[DFT-r2SCAN] 1T-VS2 (remark: the magnetic order is undecided): largest site-resolved magnetic moment = 1.06 μ_B, Js = 0.21 T, magnitude of the spin polarization at the Fermi level = 85 %, E(lowest non-FM order) − E(FM) = 2 meV per magnetic atom
[r2SCAN+rVV10] BiMnMoTe4 (bismuth manganese molybdenum telluride) (R3m, rhombohedral): largest site-resolved magnetic moment = 4.46 μ_B, Js = 0.00 T, E(lowest non-FM order) − E(FM) = -1.4 meV per magnetic atom
[r2SCAN+rVV10] intermetallic BaMnSn (P4/nmm, tetragonal): largest site-resolved magnetic moment = 4.28 μ_B, Js = 0.00 T, magnitude of the spin polarization at the Fermi level = 0.0 %, E(lowest non-FM order) − E(FM) = -150.1 meV per magnetic atom
[DFT-r2SCAN] intermetallic Ti3Ga4 (P4/mbm, tetragonal): largest site-resolved magnetic moment = 0.62 μ_B, Js = 0.00 T, magnitude of the spin polarization at the Fermi level = 0.0 %, E(lowest non-FM order) − E(FM) = -7.8 meV per magnetic atom
[r2SCAN+U] ilmenite NiTiO3: largest site-resolved magnetic moment = 1.69 μ_B, Js = 0.00 T, E(lowest non-FM order) − E(FM) = -2 meV per magnetic atom [measured: ordered moment 2.3 μB (for Ni, neutron diffraction), saturation moment per atom 0.446 μB (in a saturating field, 1.5 K, pulsed-field magnetisation)]
[DFT-r2SCAN] FeCu2P2 (iron copper phosphide) (C2/m, monoclinic): largest site-resolved magnetic moment = 2.85 μ_B, Js = 0.00 T, magnitude of the spin polarization at the Fermi level = 0.0 %, E(lowest non-FM order) − E(FM) = -94 meV per magnetic atom
[DFT-r2SCAN] PbCrSe2 (lead chromium selenide) (Cmcm, orthorhombic): largest site-resolved magnetic moment = 3.32 μ_B, Js = 0.00 T, E(lowest non-FM order) − E(FM) = -176 meV per magnetic atom
[DFT-r2SCAN] Sr6Si2NH (R3, rhombohedral) (remark: the magnetic order is undecided): largest site-resolved magnetic moment = 0.16 μ_B, Js = 0.00 T, magnitude of the spin polarization at the Fermi level = 94 %, E(lowest non-FM order) − E(FM) = 2 meV per magnetic atom
[DFT-r2SCAN] Mg2MnAsN (P4/mmm, tetragonal): largest site-resolved magnetic moment = 3.67 μ_B, Js = 0.00 T, E(lowest non-FM order) − E(FM) = -201.1 meV per magnetic atom
[r2SCAN+rVV10] Tl2MnVI6 (thallium manganese vanadium iodide) (Fm-3m, cubic): largest site-resolved magnetic moment = 4.46 μ_B, Js = 0.26 T, E(lowest non-FM order) − E(FM) = 10 meV per magnetic atom
[r2SCAN+rVV10] K3AsI (P63/mmc, hexagonal): largest site-resolved magnetic moment = 0.13 μ_B, Js = 0.00 T, magnitude of the spin polarization at the Fermi level = 0.0 %, E(lowest non-FM order) − E(FM) = -14 meV per magnetic atom
[r2SCAN+rVV10] Rb2MnCl4 (rubidium manganese chloride) (I4/mmm, tetragonal): largest site-resolved magnetic moment = 4.37 μ_B, Js = 0.00 T, E(lowest non-FM order) − E(FM) = -56 meV per magnetic atom [measured: ordered moment 4.4 μB (tetragonal, for Mn, 4.2 K)]
[DFT-r2SCAN] alpha-MnSe (Fm-3m, cubic): largest site-resolved magnetic moment = 4.37 μ_B, Js = 0.00 T, E(lowest non-FM order) − E(FM) = -94 meV per magnetic atom
[DFT-r2SCAN] hexagonal Ag2O (remark: the magnetic order is undecided): largest site-resolved magnetic moment = 0.24 μ_B, Js = 0.09 T, magnitude of the spin polarization at the Fermi level = 44 %, E(lowest non-FM order) − E(FM) = 1 meV per magnetic atom
[DFT-r2SCAN] NaMgMnGe2 (sodium magnesium manganese germanide) (P4/nmm, tetragonal): largest site-resolved magnetic moment = 3.83 μ_B, Js = 0.00 T, magnitude of the spin polarization at the Fermi level = 0.0 %, E(lowest non-FM order) − E(FM) = -111 meV per magnetic atom
[DFT-r2SCAN] intermetallic Yb2ReOs3 (P63/mmc, hexagonal) (remark: the magnetic order is undecided): largest site-resolved magnetic moment = 0.15 μ_B, Js = 0.08 T, magnitude of the spin polarization at the Fermi level = 10 %, E(lowest non-FM order) − E(FM) = 1 meV per magnetic atom
[vdW-DF-cx] SrCu2O3 (Cmmm): largest site-resolved magnetic moment = 0.26 μ_B, Js = 0.00 T, E(lowest non-FM order) − E(FM) = -8 meV per magnetic atom
[DFT-r2SCAN] Sc4MgCo6Ge6 (scandium magnesium cobalt germanide) (Im-3m, cubic) (remark: the magnetic order is undecided): largest site-resolved magnetic moment = 0.96 μ_B, Js = 0.07 T, magnitude of the spin polarization at the Fermi level = 58 %, E(lowest non-FM order) − E(FM) = -23 meV per magnetic atom
[DFT-r2SCAN] intermetallic Rh2FeIn (Fm-3m, cubic): largest site-resolved magnetic moment = 3.49 μ_B, Js = 0.88 T, magnitude of the spin polarization at the Fermi level = 62 %, E(lowest non-FM order) − E(FM) = 37 meV per magnetic atom
[DFT-r2SCAN] Na5Sb2 (R-3m): largest site-resolved magnetic moment = 0.19 μ_B, Js = 0.04 T, magnitude of the spin polarization at the Fermi level = 41 %, E(lowest non-FM order) − E(FM) = 3 meV per magnetic atom
[DFT-r2SCAN] LiMoN2 (lithium molybdenum nitride) (R3m, rhombohedral) (remark: the magnetic order is undecided): largest site-resolved magnetic moment = 0.10 μ_B, Js = 0.08 T, magnitude of the spin polarization at the Fermi level = 29 %, E(lowest non-FM order) − E(FM) = 3 meV per magnetic atom
[DFT-r2SCAN] EuTaN2 (europium tantalum nitride) (R-3m, rhombohedral) (remark: the magnetic order is undecided): largest site-resolved magnetic moment = 6.53 μ_B, Js = 0.00 T, magnitude of the spin polarization at the Fermi level = 0.0 %, E(lowest non-FM order) − E(FM) = -2 meV per magnetic atom
[DFT-r2SCAN] Fe3RuN (iron ruthenium nitride) (Pm-3m, cubic): largest site-resolved magnetic moment = 2.74 μ_B, Js = 2.13 T, magnitude of the spin polarization at the Fermi level = 72 %, E(lowest non-FM order) − E(FM) = 40 meV per magnetic atom
[DFT-r2SCAN] TcMnAs (technetium manganese arsenide) (P-62m, hexagonal): largest site-resolved magnetic moment = 3.83 μ_B, Js = 1.02 T, magnitude of the spin polarization at the Fermi level = 75 %, E(lowest non-FM order) − E(FM) = 49 meV per magnetic atom